Computed values

monoclinic ordered Hf₀.₅Zr₀.₅Br₄ in P2, #3 by r2SCAN+D3(BJ) (remark: doubtful) => CBM effective mass 5.38 m_e
tetragonal Al₃BN₂P₂ in P4̄m2, #115, (001) plane strained biaxially by +0.8% by optB88-vdW (remark: without LO-TO splitting) => highest-frequency Γ mode without LO–TO splitting 697 cm-1
monoclinic Sr₂TaNbF₁₄ in Pm, #6, (001) plane strained biaxially by -0.75% by r²SCAN => calculated bandgap 5.4 eV
orthorhombic Y₂IrSi in Amm2, #38, uniaxial [001] strain of -1% by PBEsol (remark: without LO-TO splitting) => highest-frequency Γ mode without LO–TO splitting 331 cm-1
tetragonal ordered Sr₀.₅Ca₀.₅O in I4₁/amd, #141 by r²SCAN => a-axis length 5.000 Å, cell length c 9.926 Å, density 4.275 g cm⁻³, mean nearest-neighbour distance 2.412 Å, average distance from Ca to its 6 nearest neighbors 2.462 Å
tetragonal Sc₂Pd₄ZnGa in P4/mmm, #123 by PBEsol => ΔH_f -0.8 eV atom⁻¹
wurtzite CdSe in P6₃mc, #186, uniaxial [11̄00] strain of +2% by MACE-MPA-0+D3(BJ) (machine-learned potential) => V/N 29 Å³ per atom; vs experiment: unstrained CdSe (P63mc): volume = 28.05 Å³/atom (diffraction)
orthorhombic HfTi₂SiO₈ in Cmm2, #35, at 3 gigapascals by PBEsol => lowest zone-centre optic mode frequency (negative when imaginary) -144.1 cm-1
hexagonal NiB in P6₃/mmc, #194 by HSE12s => electronic DOS in a window of about ±0.2 eV centered on the Fermi energy 0.286 states/eV per atom, ⟨v_F⟩ 7.117 10⁵ m/s
K2AlF5 in P4/mmm by MS0 => V/N 16 Å³ per atom; vs experiment: volume = 16.45 Å³/atom (diffraction)
trigonal Hf₂Ta₃NbC₆ in P3̄m1, #164 by PBEsol => lowest zone-centre optic mode frequency (negative when imaginary) 81.93 cm-1, phonon resistivity ρ_ph perpendicular to c at T = 300 K 22.37 μΩ-cm, c-axis electron-phonon resistivity at 300 K 22.63 μΩ-cm, λ 0.574, electronic mean free path ℓ at 300 K 5.792 nm
cubic ordered Hg₀.₂₅Mg₀.₇₅Se in P4̄3m, #215 by optB86b-vdW => lowest zone-centre optic mode frequency (negative when imaginary) 36.18 cm-1
TiTa2Cr in P4/mmm by PBEsol => C44 -10.36 GPa
Zn2SnTe2Se2 in P2 by r2SCAN+D3(BJ)-ATM => V/N 28 Å³ per atom
cubic TiCr₂ in Fd3̄m, #227, strained +2.25% in shear between [001] and [110] by HSE12 => calculated bandgap 0.0 eV
cubic SrPdF₆ in Fm3̄m, #225, (001) plane strained biaxially by +1% by PET-MAD-S 1.6 (machine-learned potential) (remark: without LO-TO splitting) => highest-frequency Γ mode without LO–TO splitting 594 cm-1
cubic FeNi₇ in Fm3̄m, #225 by r2SCAN+rVV10 => ΔH_f -0.1 eV atom⁻¹
cubic MgGdCu₂ in Fm3̄m, #225 by HISS => V/N 19 Å³ per atom
cubic VMo₃ in Fm3̄m, #225 by r²SCAN => bulk modulus K 257 GPa
rhombohedral CuCNSe in R3m, #160 by PBEsol => lowest zone-centre optic mode frequency (negative when imaginary) 121.8 cm-1, average high-frequency dielectric constant 5.019, average lattice thermal conductivity at 300 K 3.564 W m-1 K-1, κ_lat ⊥ c at 300 K 2.758 W m-1 K-1, c-axis phonon thermal conductivity κ_ph at T = 300 K 5.177 W m-1 K-1, average κ_L at 300 K (isotopically pure) 3.578 W m-1 K-1
CaPb4Se3S2 in Cm by PBEsol => G_H 30.30 GPa, isotropic Young's modulus in the Voigt–Reuss–Hill (VRH) scheme 76.96 GPa, largest normal-mode wavenumber at the simulation cell's Brillouin-zone center 206.6 cm-1, ΔE_mix vs. I4/m CaPb₄S₅ and I4/m CaPb₄Se₅ 6.632 meV/atom, Poisson's ratio (Voigt–Reuss–Hill average) 0.270, isotropic aggregate V_P 3.644 km/s
hexagonal YbHgSn in P6₃mc, #186, (0001) plane strained biaxially by -1% by PBEsol => V/N 25 Å³ per atom
tetragonal MgIn₂GeN₄ in I4̄2m, #121 by r²SCAN (remark: without LO-TO splitting) => highest-frequency Γ mode without LO–TO splitting 694 cm-1
BaNi2P2 in I4/mmm by optPBE-vdW => lowest zone-centre optic mode frequency (negative when imaginary) 93.67 cm-1